| Formula | Space group | System | Functional | Remark | Result | observed |
|---|---|---|---|---|---|---|
| Al2Cs3H3F6 | P63/m | - | G₀W₀@r²SCAN | - | computed electronic energy gap Eg in the G0W0 approximation 7.21 eV | - |
| GaAuMg(110) surface | F-43m | - | r²SCAN | - | specific surface energy 0.94 J/m² | - |
| In4S3 | Pnnm | - | HSE | - | computed smallest valence-to-conduction band separation at the same k-point 1.13 eV; computed Eg (with SOC) 1.13 eV | - |
| H4Si3O4 | P21 | - | HSE | - | computed smallest valence-to-conduction band separation at the same k-point 7.37 eV | - |
| Cd | R-3m | - | r²SCAN+rVV10 | - | V/N 21.5 Å3/atom | Cd (P63/mmc): volume 21.59 Å³/atom (diffraction) |
| Li8ZnBe7O12 | P1 | - | r²SCAN | - | V/N 7.9 Å3/atom | - |
| Na2GeO6H6 | R-3 | - | r²SCAN+rVV10 | - | shear modulus 25 GPa; Young's modulus (Y) 62 GPa | - |
| Nb12Sn7O44(100) surface | P-1 | - | r²SCAN | - | specific surface energy 1.10 J/m² | - |
| Ga2BeO4(111) surface | Pnma | - | r²SCAN | - | specific surface energy 1.57 J/m² | - |
| ZrHfMgLi2N4 | P21/m | - | HSE | - | computed smallest valence-to-conduction band separation at the same k-point 2.54 eV; computed Eg (with SOC) 2.42 eV | - |
| MnCd2Ag8CaGe4Te8Se8 | C2 | - | r²SCAN+rVV10 | - | V/N 28.7 Å3/atom | - |
| Mo2W2C3(012) surface | Pmn21 | - | r²SCAN | - | specific surface energy 3.12 J/m² | - |
| FeCu16Gd7O32 | P2 | - | r²SCAN+U | - | ΔEf -1.76 eV atom⁻¹ | - |
| MgEr6Ge2S14 | P3 | - | r²SCAN | - | ρ_calc 5.65 g/cc; decomposition energy ΔEd (compound minus competing phases) 11 meV/atom | MgEr6Ge2S14 (hexagonal, P63): density 5.706 g/cm³ (calculated from lattice parameters) |
| Bi5Y3O12 | I-43m | element: O, temperature: 1200, vacancies: 2 | PET-MAD corrected by r²SCAN, by classical dynamics | from a line fitted to a curved Arrhenius plot | activation energy for O diffusion with 2% O vacancies from MD with a DFT-corrected potential 1.58 eV | - |
| Sn2Ca6O | Fm-3m | - | r²SCAN | - | ρ_calc 3.45 g/cc; decomposition energy ΔEd (compound minus competing phases) 30 meV/atom; cohesive energy per atom 3.66 eV atom⁻¹ | - |
| TaTe2I2(110) surface | C2/m | - | r²SCAN+rVV10 | - | specific surface energy 0.18 J/m² | - |
| V17S32 | C2/m | - | r²SCAN | - | ρ_calc 3.56 g/cc; decomposition energy ΔEd (compound minus competing phases) 26 meV/atom; cohesive energy per atom 4.61 eV atom⁻¹ | - |
| Sc4Zr9S24 | C2/m | (021) surface | r²SCAN+rVV10 | - | specific surface energy 0.59 J/m² | - |
| CuYTe2 | P3m1 | - | a fit to the RPA's screening (on r²SCAN's bands) | - | inverse screening length 1.22 Å⁻¹ | - |
| BaTi3O7 | P21/m | (011) surface | r²SCAN | - | specific surface energy 0.83 J/m² | - |
| AlZnON | Pmc21 | - | r²SCAN | - | ΔEf -1.70 eV atom⁻¹ | - |
| weberite-type NbLa3O7 | Pnma | - | r²SCAN, with faces that a learned potential relaxed and DFT didn't | - | E_f (5 nm NP, from slabs relaxed by MLIP, not DFT) -3.433 eV atom⁻¹ | - |
| Ru2AlSi | P4/mmm | (101) surface | r²SCAN | - | specific surface energy 2.62 J/m² | - |